First-principles data

crystal; space group; case; theory; remark; highest Γ-point phonon frequency [1/cm]; experiment
O6 Pb1 Sb2; R3; -; GGA-PBEsol; without LO-TO splitting; 694; -
Al1 Ti1; P-6m2; under biaxial strain of -1% in the (0001) plane; MACE-MPA-0 (machine-learned potential); without LO-TO splitting; 220; -
C1 Ge8 Si1; Imm2; -; PET-OMat-S (machine-learned potential); without LO-TO splitting; 475; -
ordered Mg0.5Zn0.5O; Cmmm; under biaxial strain of +1.6% in the (001) plane, other dimensions fixed; PET-OMAD-S (machine-learned potential); without LO-TO splitting; 560; -
ilmenite-type ZnSnO3; R-3; -; GGA-PBEsol; without LO-TO splitting; 606; -
Cd1 Pb1 S1 Se1; R3m; at 1 GPa; GGA-PBEsol; without LO-TO splitting; 208; -
Al1 As2 In2 Sb1; P3m1; at 3 GPa; LDA; without LO-TO splitting; 327; -
Zn2SeTe; P3m1; -; PBEsol+U; without LO-TO splitting; 213; -
In1 Pt1 Tl1; F-43m; -; GGA-PBEsol; without LO-TO splitting; 124; -
6H-CdI2; P-3m1; +3% biaxial strain in the (0001) plane; PET-OMAD-S+D3(BJ) (machine-learned potential); without LO-TO splitting; 141; -
wurtzite GaN; -; under biaxial strain of +2.4% in the (0001) plane; Stillinger-Weber (force field); without LO-TO splitting; 842; unstrained GaN (P63mc): highest zone-centre phonon 692 cm⁻¹ (300 K, inelastic x-ray scattering)
Al1 Cu1 O6 Ti2; R3; under biaxial strain of -2.25% in the (0001) plane; r²SCAN; without LO-TO splitting; 759; -
Ag1 Al1 Cu1; P3m1; at 9 GPa; GGA-PBEsol; without LO-TO splitting; 334; -
ordered Zn0.8Cd0.2S; I-4m2; -; GGA-PBEsol; without LO-TO splitting; 329; -
N1 Zr1; P6_3/mmc; under biaxial strain of -1.5% in the (0001) plane; PET-OMat-S (machine-learned potential); without LO-TO splitting; 626; -
ordered Ge0.75Si0.25; P-4m2; +1% axial strain in the [001] direction; GFN1-xTB (tight binding); without LO-TO splitting; 316; -
HfTe2; -; sheet, +3% biaxial strain in its plane; PET-OMat-S (machine-learned potential); without LO-TO splitting; 160; -
ordered Cd0.5Zn0.5O; R3m; -; SevenNet-l3i5+D3(BJ) (machine-learned potential); without LO-TO splitting; 538; -
C5 Pb1 Si4; R3m; under biaxial strain of -3.6% in the (0001) plane; PET-OMat-S (machine-learned potential); without LO-TO splitting; 918; -
Ni4MgSi; P-6m2; -; SevenNet-l3i5 (machine-learned potential); without LO-TO splitting; 368; -
Bi1 Sb1 Se3; Cc; -; PET-OMAD-S (machine-learned potential); "doubtful: it relaxed to a cell whose proportions differ from the given one's by over 8%; without LO-TO splitting"; 194; -
S1 Se3 Sn6 Te2; P3m1; -; GGA-PBEsol; without LO-TO splitting; 195; -
K2MgH4; I4/mmm; +3.6% biaxial strain in the (001) plane, other dimensions held; GGA-PBEsol; without LO-TO splitting; 1031; -
InAlPSb; P3m1; -; GGA-PBE; without LO-TO splitting; 391; -